First-principles data

formula & symmetry & system & method & remark & result & measured \\
\hline
datolite-type GdGeBO$_{5}$ & - & - & an estimate of Ce³⁺'s light (r2SCAN+U ΔSCF and a learned potential's force constants, scaled to measurement) & - & est. Ce(III) 5d-to-4f transition energy in emission 3.47 eV & - \\
BaSc$_{31}$S$_{32}$ & #6 & - & DFT (r2SCAN) & - & D$_{calc}$ 3.48 g cm⁻³; energy relative to the most stable decomposition products 137 meV per atom; energy of cohesion 5.46 eV/atom; N(E$_{F}$) 0.47 per eV per atom & - \\
La$_{15}$AgO$_{24}$ & #87 & (321) slab & DFT (r2SCAN) & may be polar & surface energy σ 1.0 J/m^2 & - \\
TiNb10VB24 & P-6m2 & compare: mixture & RPBE against the same mixture relaxed again & - & E$_{RPBE}$(compound) − E$_{RPBE}$(competing-phase mixture) 2 meV per atom & - \\
LaTeI & #62 & - & r2SCAN+rVV10 & - & D$_{calc}$ 6.20 g cm⁻³; energy relative to the most stable decomposition products 78 meV per atom; energy of cohesion 4.49 eV/atom & - \\
L11 CoPt & - & - & DFT (r2SCAN) & - & site magnetic moment (max.) 2.09 μ_B; magnetisation μ$_{0M}$ 0.97 T; unsigned degree of spin polarisation at E$_{F}$ 62 %; energy advantage of parallel spin alignment over the best alternative arrangement 112.1 meV per magnetic atom & CoPt (L1_0, P4/mmm): saturation magnetisation = 1.01 T (298 K); CoPt (P4/mmm): ordered moment = 1.7 μB (for Co, on a powder) \\
Ba$_{2}$Mo$_{2}$O$_{4}$(OH)F$_{7}$ & #1 & - & DFT (r2SCAN) & - & formation enthalpy -2.9 eV/atom & - \\
Ag$_{2}$BeSiSe$_{2}$S$_{2}$ & #7 & - & r2SCAN+rVV10 & - & atomic volume 21 Å3/atom & - \\
KLaMg$_{3}$TiSb$_{2}$TeO$_{15}$ & #147 & - & DFT (r2SCAN) & - & D$_{calc}$ 4.92 g cm⁻³; energy relative to the most stable decomposition products 30 meV per atom; energy of cohesion 5.07 eV/atom & - \\
Rb$_{12}$Zn$_{17}$GeS$_{24}$ & #5 & - & DFT (r2SCAN) & - & atomic volume 24 Å3/atom & - \\
Zr$_{30}$Ag$_{5}$In$_{12}$Ga & #97 & - & DFT (r2SCAN) & - & shear modulus G 46 GPa; Young's modulus E 120 GPa & - \\
Na$_{7}$LiPt$_{8}$As$_{8}$S$_{16}$ & #1 & (-211) slab, against: InP & r2SCAN+rVV10 & a learned potential puts a cut that couldn't be used 0.12 J/m² lower & semilocal ionization energy 5.95 eV; CBM depth below vacuum (semi-local functional) 4.12 eV & - \\